Simulation summary

SrCa2F6 in P-31m, No. 162 (+1.6% equibiaxial strain in (0001), other strain components zero) was studied in DFT-HSE06 (remark: without LO-TO splitting), where its top optical phonon equals 366 cm-1.
Within DFT-PBEsol, K3TaSeTe3 in R3m, No. 160 is found to have an elastic constant C44 of 5.98 GPa.
Within r2SCAN-L, TiNb3 in Fm-3m, No. 225 is found to have a volume of 18 Å³/atom.
Within SevenNet-0 (machine-learned potential), LaRhSi in P4/nmm, No. 129 is found to have a bulk modulus of 60 GPa.
Ag2CdGeTe2Se2 in C2 (-0.75% biaxial strain in the (100) plane) was studied in evGW0@r2SCAN, where its theoretical band gap equals 0.6 eV.
Ga2Se3 in I41md, No. 109 (+2.4% (001) biaxial strain) was studied in DFT-r2SCAN, where its volume equals 29 Å³/atom. As measured, unstrained Ga2Se3 (Cc) has a volume of 24.56 Å³/atom (diffraction).
Within DFT-PBEsol, OsO2 in P42/mnm (+3.6% shear strain between [110] and [001]) is found to have a Drude plasma energy (mean over directions) of 3.439 eV, a resistivity times mean free path, ρλ (mean over directions) of 14.75 10⁻¹⁶ Ω m², an energy relative to the unstrained cell of 4.497 meV/atom and a shear stress of 3.776 GPa.
Ti2CoAl3 in R-3m, No. 166 was studied in SevenNet-0 (machine-learned potential), where its volume equals 15 Å³/atom.
Y2PdTe in R3m, No. 160 was studied in HSE12, where its theoretical band gap equals 0.0 eV.
TiTa3Si2 in Fmm2, No. 42 was studied in MS-PBEl, where its density of states within about 0.2 eV of the Fermi level equals 0.595 states/eV per atom.
SrPdO3 in C2/m (+1% biaxial strain in the (010) plane) was studied in DFT-r2SCAN (remark: without LO-TO splitting), where its top optical phonon equals 614 cm-1.
SiGeO4 in I41md, No. 109 was studied in PBE0, where its theoretical band gap equals 6.0 eV.
Rh2CuGe in P4/mmm, No. 123 was studied in PET-OMat-S (machine-learned potential), where its shear modulus (Hill average) equals 59.99 GPa, its Young's modulus (Hill average) equals 162.6 GPa, its elastic constant C11 equals 299.1 GPa, its elastic constant C12 equals 96.84 GPa, its elastic constant C13 equals 163.1 GPa and its elastic constant C33 equals 235.0 GPa.
Within rVV10, WSnSe3Te in P3m1, No. 156 (remark: without LO-TO splitting) is found to have a top optical phonon of 273 cm-1.
Zr4Al in I4/m, No. 87 was studied in DFT-HSE06, where its bulk modulus equals 94 GPa.
Within r2SCAN+SOC, Mo6CuAl in Pm-3, No. 200 is found to have a volume of 15 Å³/atom.
VMnGa in I4mm, No. 107 was studied in PET-OMat-S (machine-learned potential) (remark: without LO-TO splitting), where its top optical phonon equals 312 cm-1.
Within DFT-PBEsol, Hf3Pb in Cmcm, No. 63 is found to have a density of 14.33 g/cm³, a mean distance to the nearest neighbour of 3.051 Å, a lattice constant a of 6.176 Å, a lattice constant b of 10.94 Å, a lattice constant c of 5.095 Å and a mean distance from the Hf site to its 12 nearest neighbours of 3.120 Å.
LaAu2Zn2 in I4/mmm (+1.5% uniaxial strain along [001]) was studied in r2SCAN-L, where its volume equals 21 Å³/atom.
Within PET-OMAD-S (machine-learned potential), TaW3Mo4 in Pmm2, No. 25 is found to have a shear modulus (Hill average) of 106.1 GPa, a Young's modulus (Hill average) of 281.1 GPa, a Poisson's ratio (Hill average) of 0.325, a longitudinal speed of sound in a polycrystal of 5.314 km/s, a transverse speed of sound in a polycrystal of 2.705 km/s and an elastic Debye temperature of 358.3 K.
Cu2GeS3 in Imm2, No. 44 was studied in DFT-PBEsol, where its bulk modulus equals 85 GPa.
HfNbCN in I41md, No. 109 was studied in optB88-vdW, where its volume equals 12 Å³/atom.
Within DFT-PBEsol, Cs2TaOCl5 in I4mm, No. 107 is found to have a mean electronic relative permittivity of 2.981, a long-wavelength refractive index (mean over directions) of 1.726 and a birefringence (extraordinary less ordinary index) of -0.057.
Within DFT-HSE06, AgCuNi2O4 in P-6m2, No. 187 is found to have a theoretical band gap of 0.0 eV.
Ag2AuAsSe4 in I-4 was studied in r2SCAN+D3(BJ), where its energy of formation equals 0.0 eV/atom.
Within DFT-PBEsol, Mo3P in Pm-3n (remark: without LO-TO splitting) is found to have a top optical phonon of 315 cm-1.
zinc-blende ZnS in F-43m, No. 216 (+0.5% (111) biaxial strain) was studied in Stillinger-Weber (force field), where its volume equals 20 Å³/atom. In the lab, unstrained ZnS (F-43m) shows a volume of 19.09 Å³/atom (diffraction).
Within DFT-r2SCAN, TiCu2Al3 in P4/mmm, No. 123 is found to have a phonon-limited resistivity at 300 K of 17 μΩ cm.
Within DFT-r2SCAN, SrO2 in Cmcm, No. 63 (+2% equibiaxial strain in (001), other strain components zero) is found to have a mean distance to the nearest neighbour of 1.856 Å, a shortest distance from Sr to its first shell of neighbours of 2.563 Å and a longest distance from Sr to its first shell of neighbours of 2.580 Å.
Within rVV10, H4SnNCl3 in R3, No. 146 (at p = 3 GPa) (remark: without LO-TO splitting) is found to have a top optical phonon of 3297 cm-1.
Within DFT-PBEsol, TiWRuC in P-6m2, No. 187 is found to have an energy of formation of -0.4 eV/atom.
Within DFT-r2SCAN, Cu2Se in Pn-3m, No. 224 is found to have a volume of 23 Å³/atom. Experiment gives Cu2Se (F-43m) a volume of 16.60 Å³/atom (diffraction).